DFT results

| Crystal | Symmetry | Case | Method | Remark | Result | expt. |
|---|---|---|---|---|---|---|
| Nb6AsP5 | Cm | - | PET-MAD-S 1.6 (machine-learned potential) | - | energy of formation -1.05 eV per atom | - |
| NbMoSi | P-62m | - | DFT-PBE | - | energy of formation -0.56 eV per atom | - |
| HfTiNi2Si4 | Pm | - | DFT-PBEsol | - | density of states within about 0.2 eV of the Fermi level 0.573 states/eV per atom | - |
| monoclinic SnGeSiN4 | Pm | -0.5% uniaxial strain along [100] | DFT-PBEsol | - | mean electron mass 0.28 electron masses | - |
| tetragonal lithium indium oxide | P4/nmm | +1.5% biaxial strain in the (001) plane, other dimensions held | HSE06@PBE | - | theoretical smallest direct gap 2.649 eV | - |
| monoclinic NiMn4Dy2Si4 | C2/m | - | DFT-PBE | - | energy of formation -0.28 eV per atom | - |
| MgGeAs2 | I-42d | on the lattice of MgSiAs2 | r2SCAN+D3(BJ) | - | mean electron mass 0.34 electron masses | - |
| monoclinic Al2In2As3Sb | Pm | - | DFT-PBEsol | - | lowest optical phonon at the zone centre (negative if imaginary) 48.63 cm⁻¹ | - |
| rhombohedral Al4In3P3As4 | R3m | +1.6% uniaxial strain along [0001] | DFT-r2SCAN | - | volume 24.3 Å³ per atom | - |
| CsCl-type cesium hydride | - | +2.25% shear strain between [110] and [001] | DFT-PBE | - | hole mass (harmonic mean over directions) 0.483 m_e; energy relative to the unstrained cell 0.165 meV/atom; shear stress 0.084 GPa | - |
| orthorhombic SnGaAg6 | Pmm2 | -1.5% biaxial strain in the (001) plane | PET-MAD-S 1.6 (machine-learned potential) | - | volume 17.7 Å³ per atom | - |
| Fe3CoNi2 | P4/mmm | +2% biaxial strain in the (001) plane | DFT-PBE | - | net moment 1.81 μB per atom | - |
| cubic MgSrGe | F-43m | - | DFT-PBEsol | without LO-TO splitting | top optical phonon 198 cm⁻¹ | - |
| iron(II) selenide | - | nanosheet, +2% uniaxial strain along a shortest lattice vector | PW91 | doubtful | density of states within about 0.2 eV of the Fermi level 0.697 states/eV per atom | - |
| cubic PbTiO3 | Pm-3m | started as Pmmm | DFT-r2SCAN | - | theoretical band gap 1.90 eV | - |
| cubic BiNiSc | F-43m | on the lattice of ScNiSb | DFT-r2SCAN | - | bulk modulus 132 GPa | - |
| tetragonal AlFeLa2O6 | I4/m | +3% biaxial strain in the (110) plane, other dimensions held | DFT-PBE | doubtful: the cells may be in different spin or electronic states, so their differences needn't come from the stated change | mean distance to the nearest neighbour 2.059 Å; shortest distance from Fe to its first shell of neighbours 2.019 Å; longest distance from Fe to its first shell of neighbours 2.079 Å | - |
| tetragonal GaIn2PSb2 | I-4m2 | -2% uniaxial strain along [001] | DFT-r2SCAN | - | volume 29.6 Å³ per atom | - |
| monoclinic cesium germanium triiodide | P2_1/m | - | HSE06@PBE | - | theoretical smallest direct gap 3.369 eV | CsGeI3 (R3m): band gap = 1.6 eV |
| cubic PZO | Pm-3m | - | DFT (LDA) | - | bulk modulus 182 GPa | PbZrO3 (Pbam): bulk modulus = 102 GPa |
| hexagonal Pb3Si3N8 | P-6 | - | MACE-MPA-0+D3(BJ) (machine-learned potential) | - | volume 13.8 Å³ per atom | - |
| hexagonal Ga3NO3 | P6_3/m | +1% biaxial strain in the (0001) plane | GFN1-xTB (tight binding) | - | volume 14.2 Å³ per atom | - |
| anatase-type stannic oxide | - | at 9 GPa | DFT-PBEsol | doubtful | volume 13.1 Å³ per atom | SnO2 (P42/mnm) at ambient pressure: volume = 11.91 Å³/atom (diffraction) |
| Sr2SbPO6 | Fm-3m | - | MACE-MPA-0 (machine-learned potential) | - | shear modulus (Hill average) 34.31 GPa; Young's modulus (Hill average) 94.67 GPa; elastic constant C11 195.5 GPa; elastic constant C12 98.85 GPa; elastic constant C44 27.19 GPa | - |